With r2SCAN meta-GGA, we obtain for CoNi$_2$Ru$_5$ (I4/mmm) (external pressure of 16 GPa) a change in volume of -4.929 %. Calculations on C$_{22}$Cl$_{14}$ (C2/m) with rVV10 yield a lowest optical phonon at the zone centre (negative if imaginary) of -38.76 cm⁻¹. With HSE06 hybrid DFT, we obtain for cesium lead bromide (P4/mbm) a mean electron mass of 0.24 electron masses. Calculations on CdF$_4$Pb (P4/mmm) with optPBE-vdW yield a hole mass (harmonic mean over directions) of 2.410 m_e. Calculations on GeLa$_3$N$_2$ (I4/mmm) with mBEEF yield an energy of formation of -1.16 eV per atom. Calculations on Cr$_2$PdTe$_6$ (P-31m) (+0.5% [11-20] uniaxial strain) with PBEsol+DMFT yield a largest lasting moment of a d shell in the paramagnet of 3.130 μB and a largest instantaneous moment of a d shell of 3.390 μB. Calculations on Ge$_3$Sc$_2$Se$_2$Te$_4$ (R3m) with OFR2 yield a calculated band gap of 0.00 eV. Calculations on Li8SnPbO8 (Amm2) with DFT (PBEsol) yield a hole mass (harmonic mean over directions) of 1.489 m_e. Calculations on Cd4Mg3ZnS2Te6 (Cm) (+1.5% shear strain between [010] and [100]) with DFT (PBEsol) yield a hole mass (harmonic mean over directions) of 0.293 m_e, an energy relative to the unstrained cell of 0.254 meV/atom and a shear stress of 0.180 GPa. Calculations on Ga3AlTeSe3 (P3m1) (at 1 GPa) with TM yield a calculated band gap of 0.83 eV. Calculations on plutonium monosilicide (Fm-3m) with DFT (PBEsol) (remark: not the ground state; doubtful) yield a density of states within about 0.2 eV of the Fermi level of 4.250 states/eV per atom. With MS-B86bl, we obtain for Ag$_5$MgP (P4/mmm) a density of states within about 0.2 eV of the Fermi level of 0.324 states/eV per atom. With DFT-LDA, we obtain for L11 CuPt (under biaxial strain of -0.8% in the (10-10) plane) a density of states within about 0.2 eV of the Fermi level of 0.402 states/eV per atom, a mean Fermi velocity of 7.747 10⁵ m/s, an energy relative to the unstrained cell of 2.119 meV/atom and a mean in-plane stress, positive in tension of -3.186 GPa. With HSE06 hybrid DFT, we obtain for CuIr7 (Fm-3m) (-3% biaxial strain in the (001) plane) a volume of 13.4 Å³ per atom. With DFT (PBEsol), we obtain for InMo$_3$O$_9$ (P6mm) (+2.4% [0001] uniaxial strain) a calculated band gap of 0.00 eV. With HSE06 hybrid DFT, we obtain for LuSF (R-3m) (+1.12% shear strain between [0001] and [11-20]) (remark: doubtful) a mean electron mass of 0.53 electron masses. With r2SCAN meta-GGA, we obtain for TiTa2Mo5 (I4/mmm) an energy of formation of -0.14 eV per atom. With BEEF-vdW, we obtain for La326 (I4/mmm) (external pressure of 8 GPa) a density of states within about 0.4 eV of the Fermi level of 0.391 states/eV per atom. With RPA@r2SCAN, we obtain for manganese carbodiimide (P6$_3$/mmc) (remark: not the ground state) an energy of formation of -0.24 eV per atom. With DFT (PBEsol), we obtain for copper(I) dicyanamide (Pnma) a volume of 13.5 Å³ per atom. With BEEF-vdW, we obtain for Fe$_4$Ni$_5$Pt (C2/m) a net moment of 1.44 μB per atom. Calculations on rock-salt sodium chloride (under biaxial strain of +1.5% in the (110) plane) with PET-OMAD-S (machine-learned potential) yield a volume of 22.5 Å³ per atom. In experiments on unstrained NaCl (Fm-3m), the volume is 22.43 Å³/atom (diffraction). With r2SCAN+SOC, we obtain for hexagonal strontium nickelate (P6$_3$/mmc) (under biaxial strain of +2.4% in the (11-20) plane) (remark: doubtful) a hole mass (harmonic mean over directions) of 3.977 m_e. With PET-OMAD-S (machine-learned potential), we obtain for Ge$_4$La$_3$Rh$_4$ (Immm) an energy of formation of -0.94 eV per atom.